{"formula": "Mn3Ni6InGa2", "sg": "P-3m1", "case": "+2.4% (0001) biaxial strain", "xc": "PBE", "unit-cell edge length a [Å]": 4.254, "c-axis lattice parameter [Å]": 10.12, "mass density [g cm⁻³]": 8.075, "average distance from each atom to its closest neighbor [Å]": 2.470, "shortest Mn–neighbor distance in the first coordination shell [Å]": 2.439, "maximum first-shell bond length around manganese [Å]": 3.002}
{"formula": "M'-yttrium tantalate", "sg": "P2/c", "case": "ε_[010] = +0.5%, uniaxial", "xc": "PET-OMAD-S (machine-learned potential)", "atomic volume [Å3/atom]": 12, "measured": "unstrained YTaO4 (P2/c): volume 12.22 Å³/atom (diffraction)"}
{"formula": "MgZn2Te3", "sg": "Imm2", "case": "+1% (001) biaxial strain", "xc": "r²SCAN", "atomic volume [Å3/atom]": 31}
{"formula": "Hf2VSb3", "sg": "Cmcm", "xc": "PBE", "magnetic moment per atom [μB/atom]": 0.0}
{"formula": "Cd3S2Te", "sg": "P3m1", "xc": "Stillinger-Weber (force field)", "atomic volume [Å3/atom]": 28}
{"formula": "CdMn3Te4", "sg": "P-3m1", "case": "magnetic ordering: ferromagnetic", "xc": "PBE", "average DOS within approximately ±0.4 eV of the Fermi level [states/eV per atom]": 0.621, "spin polarisation near the Fermi level [%]": -1.45, "highest spin moment of any atom [μB]": 4.062}
{"formula": "antimony telluride", "sg": "R-3m", "xc": "SevenNet-0+D3(BJ) (machine-learned potential)", "frequency of the lowest Γ-point optical mode (negative values denote imaginary frequencies) [cm⁻¹]": 44.20}
{"formula": "scandium oxysulfide", "sg": "P63/mmc", "case": "ε_[1-100] = +0.5%, uniaxial", "xc": "PET-OMAD-S (machine-learned potential)", "atomic volume [Å3/atom]": 13, "measured": "unstrained Sc2O2S (P63/mmc): volume 13.43 Å³/atom (diffraction)"}
{"formula": "Sr3Zr2SnO9", "sg": "P4/mmm", "xc": "r²SCAN", "mass density [g cm⁻³]": 5.588, "average distance from each atom to its closest neighbor [Å]": 2.221, "unit-cell edge length a [Å]": 4.131, "c-axis lattice parameter [Å]": 12.33, "mean distance between the zirconium site and the 6 closest atoms [Å]": 2.069}
{"formula": "LiH2OCl", "sg": "Cmcm", "case": "+0.75% (100) biaxial strain", "xc": "PBE", "frequency of the lowest Γ-point optical mode (negative values denote imaginary frequencies) [cm⁻¹]": 87.69}
{"formula": "GaAlSbAs", "sg": "R3m", "xc": "GW (G0W0@PBEsol)", "computed band gap [eV]": 1.1}
{"formula": "MnCu4Ni3O8", "sg": "R-3m", "xc": "r²SCAN", "highest spin moment of any atom [μB]": 4.080}